Simulation summary

PBEsol run on orthorhombic PtSi (space group Pnma, No. 62), under +6.75% shear between [010] and [100] (remark: without LO-TO splitting) finished: highest-frequency Γ mode without LO–TO splitting = 416 cm-1
sX-LDA run on β-GaS (space group P63/mmc) (remark: without LO-TO splitting) finished: highest-frequency Γ mode without LO–TO splitting = 373 cm-1; vs measured: highest zone-centre phonon = 357.6 cm⁻¹ (β, 298 K, A1g mode, Raman)
r2SCAN run on BiInSb2Te6 (space group Imm2) (remark: without LO-TO splitting) finished: highest-frequency Γ mode without LO–TO splitting = 137 cm-1
HSE06 run on Cr5Ta (space group P6/mmm, No. 191) (remark: without LO-TO splitting) finished: highest-frequency Γ mode without LO–TO splitting = 407 cm-1
PBEsol run on MgSTe3Zn3 (space group R3m, No. 160) (remark: without LO-TO splitting) finished: highest-frequency Γ mode without LO–TO splitting = 329 cm-1
PBEsol run on SrMgAgBi (space group F-43m) (remark: without LO-TO splitting) finished: highest-frequency Γ mode without LO–TO splitting = 142 cm-1
PBEsol run on GaInMg4N8P2 (space group Pm, No. 6) (remark: without LO-TO splitting) finished: highest-frequency Γ mode without LO–TO splitting = 920 cm-1
r2SCAN run on InAl3P3N (space group P3m1) (remark: without LO-TO splitting) finished: highest-frequency Γ mode without LO–TO splitting = 713 cm-1
PBEsol run on CdH5Rb3 (space group I4/mcm, No. 140), (001) biaxial strain, ε = +1.6% (remark: without LO-TO splitting) finished: highest-frequency Γ mode without LO–TO splitting = 1430 cm-1
PBEsol run on Zr2Ti2PbAs (space group I4mm) (remark: without LO-TO splitting) finished: highest-frequency Γ mode without LO–TO splitting = 313 cm-1
GFN1-xTB (tight binding) run on AlAs4Ga5P2 (space group R3, No. 146), +3.6% uniaxial strain parallel to [1-100] (remark: without LO-TO splitting) finished: highest-frequency Γ mode without LO–TO splitting = 358 cm-1
PET-OMAD-S (machine-learned potential) run on Cd4SSe2Te (space group P-4m2, No. 115), under 4 GPa (remark: without LO-TO splitting) finished: highest-frequency Γ mode without LO–TO splitting = 286 cm-1
r2SCAN run on Cd3Al3Sb3SO2 (space group Cm) (remark: without LO-TO splitting) finished: highest-frequency Γ mode without LO–TO splitting = 680 cm-1
PBEsol run on ordered Rb2S0.5Se0.5 (space group R-3m, No. 166) (remark: without LO-TO splitting) finished: highest-frequency Γ mode without LO–TO splitting = 162 cm-1
PBEsol run on F6FeGe (space group R-3, No. 148) (remark: without LO-TO splitting) finished: highest-frequency Γ mode without LO–TO splitting = 546 cm-1
PET-OMAD-S (machine-learned potential) run on Hf3W2 (space group R-3m), on the lattice of Ta3W2 (remark: without LO-TO splitting) finished: highest-frequency Γ mode without LO–TO splitting = 188 cm-1
PBEsol run on rock-salt PbSe, -1.2% uniaxial strain parallel to [111] (remark: without LO-TO splitting) finished: highest-frequency Γ mode without LO–TO splitting = 57 cm-1; vs measured: unstrained PbSe (NaCl type, Fm-3m): zone-centre TO phonon = 44 cm⁻¹ (77 K)
PET-OMAD-S (machine-learned potential) run on MoNb2TaW2 (space group Amm2, No. 38) (remark: without LO-TO splitting) finished: highest-frequency Γ mode without LO–TO splitting = 253 cm-1
PBEsol run on Cl6RbRe (space group R-3, No. 148), (10-10) biaxial strain, ε = +0.5% (remark: without LO-TO splitting) finished: highest-frequency Γ mode without LO–TO splitting = 373 cm-1
PBEsol run on CdCsO4RbZn2 (space group Cm, No. 8) (remark: without LO-TO splitting) finished: highest-frequency Γ mode without LO–TO splitting = 465 cm-1
PBEsol+D3(BJ) run on cubic CdS (space group F-43m, No. 216) (remark: without LO-TO splitting) finished: highest-frequency Γ mode without LO–TO splitting = 246 cm-1; vs measured: CdS (F-43m): highest zone-centre phonon = 246 cm⁻¹ (film, 4.1 nm, 100 K, in situ resonant Raman)
HSE06 run on BrCs2F5KMo (space group I4mm, No. 107), (001) biaxial strain, ε∥ = +3%, ε⊥ = 0 (remark: without LO-TO splitting) finished: highest-frequency Γ mode without LO–TO splitting = 469 cm-1
LDA run on C54 Ge2Ti (space group Fddd, No. 70), [001] axis strained by -1.5%, remaining dimensions unchanged (remark: without LO-TO splitting) finished: highest-frequency Γ mode without LO–TO splitting = 344 cm-1
r2SCAN run on AsGa4N2P (space group R3m, No. 160), at the lattice parameters of Al4N2PAs (remark: without LO-TO splitting) finished: highest-frequency Γ mode without LO–TO splitting = 649 cm-1
PBEsol run on AsLaSb (space group P-6m2, No. 187) (remark: without LO-TO splitting) finished: highest-frequency Γ mode without LO–TO splitting = 122 cm-1
PBEsol run on ordered Ge0.2Si0.8 (space group C2/m, No. 12) (remark: without LO-TO splitting) finished: highest-frequency Γ mode without LO–TO splitting = 496 cm-1
PBEsol run on Co3CuNbTa (space group R3m, No. 160), (0001) biaxial strain, ε = +3% (remark: without LO-TO splitting) finished: highest-frequency Γ mode without LO–TO splitting = 386 cm-1
PET-OMAD-S (machine-learned potential) run on CsIO3 (space group R3m, No. 160) (remark: without LO-TO splitting) finished: highest-frequency Γ mode without LO–TO splitting = 691 cm-1
PET-OMat-S (machine-learned potential) run on Cu2HgSSnTe3 (space group Cm, No. 8), under 4.5 GPa (remark: without LO-TO splitting) finished: highest-frequency Γ mode without LO–TO splitting = 310 cm-1
HSE06 run on CGe4Pb (space group I-4m2, No. 119), under 3 GPa (remark: without LO-TO splitting) finished: highest-frequency Γ mode without LO–TO splitting = 496 cm-1
r2SCAN run on Mg5S2SeTe2 (space group R3m, No. 160) (remark: without LO-TO splitting) finished: highest-frequency Γ mode without LO–TO splitting = 376 cm-1
rVV10 run on HfPt3S8 (space group P-3m1), +3% biaxial strain in the (0001) plane, other dimensions held (remark: without LO-TO splitting) finished: highest-frequency Γ mode without LO–TO splitting = 308 cm-1